{"compound": "Ba₂ClP", "space_group": "R3̄m, rhombohedral", "system": "+1.6% strain applied along the [112̄0] axis", "method": "revPBE+D3(BJ)", "energy relative to the unstrained structure [meV per atom]": 1.166, "uniaxial stress σ (positive in tension) [GPa]": 0.668}
{"compound": "Al5Ga3Te4Se4", "system": "sheet, -0.8% biaxial strain in its plane", "method": "PBE", "calculated band gap E_g [eV]": 1.19}
{"compound": "AuCuZn", "space_group": "Imma, orthorhombic", "method": "PET-MAD-S 1.6 (machine-learned potential)", "V/N [Å^3/atom]": 15.5}
{"compound": "wurtzite GaAs", "space_group": "P63mc", "system": "+2.4% biaxial strain in the (0001) plane", "method": "PBE+D3(BJ)", "remark": "without LO-TO splitting", "maximum zone-center phonon frequency (no LO-TO splitting) [cm^-1]": 260, "measured": "GaAs (P63mc): highest zone-centre phonon = 267 cm⁻¹ (nanostructure, Raman scattering at room temperature)"}
{"compound": "Al₂GaInO₆", "space_group": "R3, rhombohedral", "system": "-1% strain applied along the [0001] axis", "method": "r2SCAN", "V/N [Å^3/atom]": 9.7}
{"compound": "Ga₂InN₃", "space_group": "I4̄m2, tetragonal", "system": "+1% strain applied along the [001] axis", "method": "LDA", "conduction-band effective mass [m_e]": 0.09}
{"compound": "B₄V₃", "space_group": "Immm, orthorhombic", "system": "+1.6% biaxial strain parallel to (001)", "method": "optB88-vdW", "V/N [Å^3/atom]": 8.8, "measured": "unstrained B4V3 (Immm): volume = 8.52 Å³/atom (diffraction)"}
{"compound": "L12 TaCo3", "space_group": "Pm-3m", "method": "PBEsol", "remark": "without LO-TO splitting", "maximum zone-center phonon frequency (no LO-TO splitting) [cm^-1]": 267}
{"compound": "Ge₃Si₂Sn", "space_group": "Cc, monoclinic", "method": "PET-MAD-S 1.6 (machine-learned potential)", "lowest zone-center optical phonon frequency (negative if imaginary) [cm^-1]": 60.80}
{"compound": "O₈SiTi₃", "space_group": "C2/m, monoclinic", "system": "-1% biaxial strain parallel to (001)", "method": "PBEsol", "energy relative to the unstrained structure [meV per atom]": 2.318, "average of the two in-plane principal stresses (tension taken as positive) [GPa]": -3.570}
{"compound": "LiPd", "space_group": "P6̄m2, hexagonal", "method": "PBE", "remark": "without LO-TO splitting", "maximum zone-center phonon frequency (no LO-TO splitting) [cm^-1]": 395}
{"compound": "Lu", "space_group": "P6₃/mmc, hexagonal", "method": "r2SCAN", "V/N [Å^3/atom]": 29.0, "measured": "volume = 29.50 Å³/atom (diffraction)"}
{"compound": "FeMnNi₉Pt", "space_group": "Amm2, orthorhombic", "method": "PBEsol", "a-axis length [Å]": 3.526, "unit cell dimension b [Å]": 5.007, "unit-cell parameter c [Å]": 15.03, "ρ [g/cm3]": 10.44, "average nearest-neighbor distance [Å]": 2.456, "minimum distance from Pt to its nearest neighbors [Å]": 2.503}
{"compound": "LuO₃Sc", "space_group": "I4/mcm, tetragonal", "method": "PBE", "lowest zone-center optical phonon frequency (negative if imaginary) [cm^-1]": -268.0}
{"compound": "cubic SrZrO3", "space_group": "Pm-3m", "system": "at 5 GPa", "method": "PBE", "a-axis length [Å]": 4.130, "ρ [g/cm3]": 5.348, "average nearest-neighbor distance [Å]": 2.236, "average Zr-site bond length (6 nearest neighbors) [Å]": 2.065, "measured": "SrZrO3 (cubic perovskite, Pm-3m) at ambient pressure: a = 4.154 Å; SrZrO3 (cubic, Pm-3m) at ambient pressure: density = 5.48 g/cm³ (theoretical (X-ray) density)"}
{"compound": "CoFeSi₄", "space_group": "R3̄m, rhombohedral", "system": "+2.4% [11̄00] uniaxial strain, lateral dimensions fixed", "method": "PBE", "calculated band gap E_g [eV]": 0.00}
{"compound": "HfZrSi2O8", "space_group": "I-4", "method": "PBE", "conduction-band effective mass [m_e]": 8.05}
{"compound": "MoN₂O₂Y₂", "space_group": "P6̄m2, hexagonal", "system": "pressurized to 2.5 GPa", "method": "r2SCAN", "net magnetic moment μ [Bohr magnetons per atom]": 0.16}
{"compound": "AlAs₂Sc", "space_group": "R3̄m, rhombohedral", "method": "PBE", "a-axis length [Å]": 3.805, "unit-cell parameter c [Å]": 18.84, "ρ [g/cm3]": 4.676, "average nearest-neighbor distance [Å]": 2.671}
{"compound": "CaMn₄O₈", "space_group": "R3̄m, rhombohedral", "method": "PET-OMat-S (machine-learned potential)", "V/N [Å^3/atom]": 13.4}
{"compound": "CInMn₃", "space_group": "Pm3̄m, cubic", "system": "magnetic moments reversed on every other (111) plane", "method": "AM05", "average DOS within approximately ±0.4 eV of the Fermi level [states/eV per atom]": 0.957, "highest spin moment of any atom [μ_B]": 1.628, "energy referenced to the solution from a ferromagnetic initial guess [meV per Mn atom]": 18.93}
{"compound": "B2 AuZn", "space_group": "Pm3̄m, cubic", "system": "under biaxial strain of +2% in the (001) plane, other dimensions fixed", "method": "PBEsol", "lowest zone-center optical phonon frequency (negative if imaginary) [cm^-1]": 123.5}
{"compound": "SnS2", "space_group": "I-42d", "method": "r²SCAN+rVV10", "V/N [Å^3/atom]": 26.9}
{"compound": "Ca₂O₆TiV", "space_group": "P4/mmm, tetragonal", "system": "pressurized to 6 GPa", "method": "r2SCAN", "remark": "doubtful", "highest spin moment of any atom [μ_B]": 0.721}